Computed values

According to DFT-PBE, Pb2TiSnO6 (I4/m) (remark: without LO-TO splitting) has a maximum zone-center phonon frequency (no LO-TO splitting) of 733 cm^-1.
At the DFT (LDA) level, tetragonal Ca2CdCuS4 (P4/mmm) shows an average volume per atom of 19.5 A^3/atom.
According to DFT (LDA), orthorhombic Sc2InAlN4 (Pmmm) (under 5 GPa pressure) has a hole effective mass (harmonic mean over directions) of 0.415 m₀.
According to AM05, tetragonal La2RuAlO6 (I4/m) has a magnetization M of 0.10 μB per atom.
According to PBE0@PBE, trigonal Ge2As2Te5 (P-3m1) (+2% strain applied along the [11-20] axis) (remark: doubtful: the step to a band edge, which was taken from another method's bands, may not hold here) has a computed bandgap energy of 0.91 eV.
As measured, unstrained LuH2 (Fm-3m) has a volume of 10.62 Å³/atom (diffraction). According to PET-OMAD-S (machine-learned potential), fluorite-type lutetium dihydride (Fm-3m) (-0.75% biaxial strain parallel to (110)) has an average volume per atom of 10.0 A^3/atom.
As measured, In0.5Al0.5N (alloy, wurtzite, P63mc) has an optical gap of 2.56 eV (film, sputtered on sapphire, degenerate n-type 10^20-10^21 cm-3, Burstein-Moss shifted). According to GLLB-SC, trigonal ordered In0.5Al0.5N (P3m1) (same cell size and shape as GaAlN2) has a computed minimum vertical band gap of 1.593 eV.
According to DFT-PBEsol, orthorhombic PdPtGe2 (Pmc21) has a formation enthalpy of -0.52 eV atom⁻¹.
At the DFT-PBEsol level, monoclinic Sc2YAlO6 (Cm) shows an average volume per atom of 11.9 A^3/atom.
At the DFT-PBE level, rhombohedral LuNiFeO4 (R3m) (+3.6% biaxial strain parallel to (0001)) shows a computed bandgap energy of 0.00 eV.
According to PET-OMAD-S (machine-learned potential), rhombohedral Li2TaAsO6 (R-3) has a B0 of 164 GPa.
According to DFT-PBE, Pb2ZrRuO6 (P4/mmm) (remark: doubtful) has a largest single-site spin moment (m_max) of 1.104 μ_B.
At the DFT (LDA) level, trigonal Si2CGe (P3m1) shows an average volume per atom of 14.9 A^3/atom.
According to DFT (LDA), rhombohedral rubidium germanium triiodide has a C33 of 18.55 GPa, a C44 of 8.81 GPa, a Poisson's ratio (Voigt–Reuss–Hill average) of 0.281, a longitudinal wave speed cL in a polycrystal of 2.508 km s⁻¹, a polycrystalline transverse sound velocity of 1.385 km s⁻¹ and a Debye temperature from elastic constants of 135.9 K.
At the DFT-PBE level, tetragonal TiAl2 (I4/mmm) shows a B0 of 101 GPa.
At the DFT-PBE level, monoclinic TaWSi4 (C2/m) (+3% strain applied along the [100] axis) shows an average volume per atom of 14.5 A^3/atom.
At the AM05 level, monoclinic HfTiPt2S8 (C2/m) shows a computed minimum vertical band gap of 0.612 eV.
At the HSE06@PBE level, orthorhombic ordered W0.5Mo0.5O3 (Pmma) (shear strain of +3.6% between the [100] and [001] directions) shows a computed bandgap energy of 1.77 eV.
When unstrained NaSbO3 (ilmenite, R-3) is measured, the band gap is 3.6 eV. According to DFT-PBE, ilmenite NaSbO3 (R-3) (+2.4% biaxial strain in the (0001) plane, other dimensions held) has a computed bandgap energy of 2.20 eV.
At the DFT (r2SCAN) level, Ba2OsAlSe6 (Fm-3m) shows a Poisson's ratio (Voigt–Reuss–Hill average) of 0.340, a longitudinal wave speed cL in a polycrystal of 3.930 km s⁻¹, a polycrystalline transverse sound velocity of 1.935 km s⁻¹ and a Debye temperature from elastic constants of 220.7 K.
According to PBE+U, tetragonal Ba2CrSn2O8 (P4bm) has a largest single-site spin moment (m_max) of 2.220 μ_B.
At the DFT-PBEsol level, tetragonal WReO6 (P4/mmm) (-2.4% biaxial strain parallel to (001)) shows a DOS within ~0.2 eV of EF of 0.162 states/eV per atom, a strain energy per atom of 38.22 meV atom⁻¹ and a direction-averaged in-plane stress σip (positive for tension) of -19.42 GPa.
According to DFT (r2SCAN), rhombohedral InGa2Al2N5 (R3m) has a me* of 0.21 m₀.
When NaF (Fm-3m) is measured, the volume is 12.44 Å³/atom (303 K, diffraction). At the PBEsol+D3(BJ) level, rock salt sodium fluoride (Fm-3m) shows an average volume per atom of 11.9 A^3/atom.